Within AM05, LaPd₂As₂ [#139] is found to have an a of 4.276 Å and a c-axis length of 10.361 Å.

Within r²SCAN0, DyVO4 [I41/amd] is found to have an a of 7.083 Å and a c-axis length of 6.240 Å. Measurements on it find a = 7.12, c = 6.29 Å (powder XRD).

OsO4 [C2/c] was studied in SCAN, where its a equals 9.326 Å, its length of lattice vector b equals 4.437 Å, its c-axis length equals 8.516 Å and its lattice angle β equals 116.72 degrees.

Ba₅In₄Te₄S₇ [#44] was studied in rev-vdW-DF2, where its a equals 4.392 Å, its length of lattice vector b equals 39.075 Å and its c-axis length equals 7.356 Å. In experiments on it, a = 4.376, b = 39.11, c = 7.345 Å (293 K, diffraction, on the paper's own axes).

Within optB86b-vdW, spinel-type K₂Zn(CN)₄ is found to have an a of 12.477 Å. Experiment gives it a = 12.529 Å.

half-Heusler TiCoSn was studied in HSE06 hybrid DFT, where its a equals 6.002 Å. Experiment gives it a = 5.997 Å (C1_b half-Heusler, 298 K).

Within DFT (PBE), Ba₃Zr₂S₇ [#136] is found to have an a of 7.150 Å and a c-axis length of 25.427 Å. Measurements on it find a = 7.056, c = 25.371 Å (153 K, diffraction).

Ba₂B₁₀O₁₇ [#2] was studied in optB86b-vdW, where its a equals 6.728 Å, its length of lattice vector b equals 9.830 Å, its c-axis length equals 9.986 Å, its α equals 77.24 degrees, its lattice angle β equals 83.42 degrees and its unit-cell parameter γ equals 73.71 degrees.